DFT results

According to revPBE+D3, D024 TiPd3 [P6_3/mmc, hexagonal] has a volume of 14.2 Å³/atom. In the lab, TiPd3 (Pm-3m) shows a volume of 13.94 Å³/atom (diffraction).

According to r2SCAN, rutile NiF2 [P42/mnm] has a cohesive energy of 4.37 eV per atom. In the lab, NiF2 (P42/mnm) shows a cohesive energy of 4.26 eV per atom (heats of formation).

At the revPBE+D3 level, Ba8 S15 Sn4 [Pca2_1, orthorhombic] shows a lattice constant a of 28.541 Å, a lattice constant b of 8.408 Å and a lattice constant c of 25.292 Å.

At the HSEsol level, Ni3 Si1 [Pm-3m, cubic] shows a formation energy of -0.48 eV/atom. Experiment gives it a formation enthalpy of -148.5 kJ/mol (L12).

According to HSEsol, Na1 O4 V2 [C2/c, monoclinic] has a calculated band gap of 1.46 eV.

At the r2SCAN0 level, Bi1 Eu1 O9 W2 [Pnma, orthorhombic] shows a calculated least direct gap of 4.19 eV.

According to r2SCANh, half-Heusler LuPtBi [F-43m, cubic] has a volume of 24.0 Å³/atom.

At the HSE06 level, Ba1 I4 O12 Pd1 [P1, triclinic] (on the r2SCAN structure) shows a calculated band gap of 3.84 eV. Measurements on it find a band gap of 1.97 eV (UV-vis diffuse reflectance).

According to r2SCAN+D4, CuSiO3·H2O dioptase has an elastic constant C33 of 177 GPa, an elastic constant C44 of 43.8 GPa and an elastic constant C66 of 42.7 GPa.

At the r2SCANh level, In4 Se3 [Pnnm, orthorhombic] shows a formation energy of -0.59 eV/atom.

According to LDA, zinc-blende SiC has a formation energy of -0.28 eV/atom. In experiments on it, the formation enthalpy is -65.3 kJ/mol, or -0.338 eV/atom (β, cubic, 298 K).

At the BLYP level, Tl4Nb2S11 [P-1] (remark: it relaxed far from the starting structure) shows a formation energy of -0.62 eV/atom.